At the r2SCAN level, NaSrNiH₆ in F4̄3m, cubic shows an average volume per atom of 10.5 Å3/atom.
According to r2SCAN, FeCo5Ge3 in P63/mcm has a bulk modulus of 189 GPa.
According to r2SCAN, Pd5P in C2/m has a bulk modulus of 150 GPa.
At the r2SCAN+rVV10 level, YGa₂(112̄2) in P6/mmm, hexagonal shows a surface energy γ of 1.44 J/m2.
At the r2SCAN level, Mn₂Rh(010) in Cmcm, orthorhombic shows a WF of 4.24 eV.
According to r2SCAN+U, the (-121) surface of NiAsO3 in P1 has a surface energy γ of 0.85 J/m2.
According to r2SCAN+U, SrPbTi₂O₆ in Amm2, orthorhombic has an average volume per atom of 12.4 Å3/atom.
Measurements on LiGaO2 (Pna21) find a volume of 10.75 Å³/atom (diffraction). At the r2SCAN level, LiGaO₂ in P4/nmm, tetragonal shows an average volume per atom of 9.6 Å3/atom.
According to r2SCAN, Ba2NH in R-3m has a ρ of 5.01 g/cc, a formation energy ΔE_cp relative to the most competing phases of 13 meV/atom and a cohesive energy E_c of 3.47 eV/atom.
As measured, NdTe2 (P4/nmm) has a volume of 29.30 Å³/atom (diffraction). At the r2SCAN+rVV10 level, NdTe₂ in P4/nmm, tetragonal shows an average volume per atom of 30.6 Å3/atom.
According to HSE06, C₄H₄N₈ in P2₁/c, monoclinic has a calculated energy gap of 4.10 eV.
At the r2SCAN level, Nb₅C₂ in C2/c, monoclinic shows a ρ of 7.83 g/cc, a formation energy ΔE_cp relative to the most competing phases of 89 meV/atom, a cohesive energy E_c of 7.19 eV/atom and a total density of states (TDOS) at E_F of 0.55 per eV per atom.
At the HSE06 level, BaMgO2 in P3121 shows a calculated smallest valence-to-conduction band separation at the same k-point of 4.82 eV and a calculated E_g (with SOC) of 4.70 eV.
At the r2SCAN+U level, RbCoCrF₆ in C2/m, monoclinic shows a largest atomic magnetic moment of 2.63 μB, a net magnetization of 0.00 T and a magnetic energy difference ΔE = E_other − E_FM (lowest-energy other order) of -7 meV per magnetic atom.
At the r2SCAN+rVV10 level, CuTaS₃ in Pnma, orthorhombic shows a ρ of 5.82 g/cc, a formation energy ΔE_cp relative to the most competing phases of -46 meV/atom and a cohesive energy E_c of 5.26 eV/atom.
At the r2SCAN level, the (021) surface of epsilon1-Cu3Ge in Pmmn shows a surface energy γ of 1.06 J/m2.
According to r2SCAN, Mn₂FeGa₃(103) in P4/mmm, tetragonal has a WF of 4.53 eV.
According to r2SCAN, Sc₄Ni₃Si in Pmm2, orthorhombic has a modulus of rigidity of 29 GPa and a tensile modulus of 79 GPa.
At the PBEsol+DMFT at 600 K with a fixed double counting, paramagnetic level, Mn3Fe5 in Cmmm shows a paramagnetic DMFT band gap of 0.0 eV, a largest DMFT instantaneous on-site magnetic moment (z component) of 3.20 μB and a maximum single-axis long-lived local moment of the paramagnetic phase from DMFT of 2.79 μB.
According to r2SCAN+rVV10, NiAuSn in P6₃/mmc, hexagonal has an average volume per atom of 16.2 Å3/atom.
According to r2SCAN, Fe₅Al₃B₂ in P4/mbm, tetragonal has a ρ of 5.90 g/cc, a formation energy ΔE_cp relative to the most competing phases of 116 meV/atom, a cohesive energy E_c of 4.81 eV/atom and a total density of states (TDOS) at E_F of 0.43 per eV per atom.
According to r2SCAN, the (001) surface of MgZrN2 in I41/amd has a surface energy γ of 1.30 J/m2.
At the r2SCAN level, Ba₂RhO₄ in I4/mmm, tetragonal (remark: the magnetic order is undecided) shows a largest atomic magnetic moment of 0.59 μB, a net magnetization of 0.12 T, a Fermi-level spin polarization magnitude of 85 % and a magnetic energy difference ΔE = E_other − E_FM (lowest-energy other order) of 0.0 meV per magnetic atom.
According to r2SCAN+U, LaMoO3 in Pnma has a net spin moment of 0.00 μ_B/atom.
According to HSE06, GaSbTe in Pnma has a calculated energy gap of 0.86 eV.
At the r2SCAN level, the (112) surface of Fe5B3 in I4/mcm shows a surface energy γ of 2.70 J/m2.
At the r2SCAN+rVV10 level, Ge₄As₂Te₇ in R3̄m, rhombohedral shows an average volume per atom of 27.1 Å3/atom.
According to r2SCAN, antifluorite K₂O(111) has a surface energy γ of 0.24 J/m2.
According to r2SCAN, Mn₃Fe(010) in Immm, orthorhombic has a surface energy γ of 2.08 J/m2.
At the r2SCAN level, ErSi in Cmcm, orthorhombic (remark: 4f moments left out) shows a net spin moment of 0.00 μ_B/atom.
At the r2SCAN level, GaAl₂As₃ in Cc, monoclinic shows a heat of formation of -0.56 eV/atom.
At the r2SCAN level, ZnBeGe₂N₄(110) in I4̄, tetragonal shows a surface energy γ of 2.07 J/m2.